[PBE0] Pt1 Se4 Zr1 (space group P2/m), +1.5% uniaxial strain along [100]: calculated smallest direct gap = 1.505 eV
[PBEsol] marcasite-type RuP2 (space group Pnnm): calculated smallest direct gap = 0.975 eV
[HSE06@PBE] Hf3 O8 Si1 (space group P2/m): calculated smallest direct gap = 4.903 eV
[r2SCAN] Br1 I1 Sn1, ultrathin sheet: calculated smallest direct gap = 2.954 eV
[HSE06@PBE] F2 Lu1 Se2 Y1 (space group R-3m), +0.8% biaxial strain in the (0001) plane: calculated smallest direct gap = 3.903 eV
[HSE06@PBE] Nb1 O5 Ta1 (space group P2/m): calculated smallest direct gap = 4.314 eV
[PBE] zinc-blende cadmium sulphide: calculated smallest direct gap = 1.002 eV; vs lab value: band gap 2.4 eV (sphalerite)
[PBEsol] zirconium(IV) sulfide, ultrathin sheet, +0.75% biaxial strain in its plane: calculated smallest direct gap = 1.635 eV
[HSEsol] Mg4HfSnSi2N8 (space group P1): calculated smallest direct gap = 3.933 eV
[HSE06@PBE] CaPdF6 (space group R-3), -3% biaxial strain in the (0001) plane: calculated smallest direct gap = 4.514 eV
[PBEsol] hexagonal lanthana (space group P-3m1), -2% biaxial strain in the (0001) plane: calculated smallest direct gap = 3.843 eV; vs lab value: La2O3 (C-form, Ia-3): optical gap 5.6 eV (film, onset of strong absorption, UV absorption edge)
[PBE0@PBE] InAl2As3 (space group P3m1): calculated smallest direct gap = 2.414 eV
[HSEsol] Mo1 S1 Se1 (space group P-6m2): calculated smallest direct gap = 1.388 eV
[AM05] B1 Cl4 Na1 (space group Cmcm): calculated smallest direct gap = 5.990 eV
[PBEsol] molybdenum(VI) oxide, ultrathin sheet (remark: doubtful): calculated smallest direct gap = 2.544 eV
[PBE] spinel cadmium indium selenide (remark: doubtful: the gap is so narrow that the bands may be crossed or inverted): calculated smallest direct gap = 0.118 eV; vs lab value: CdIn2Se4 (P-42m): smallest direct gap 1.72 eV (photocurrent spectral response in a photoelectrochemical cell)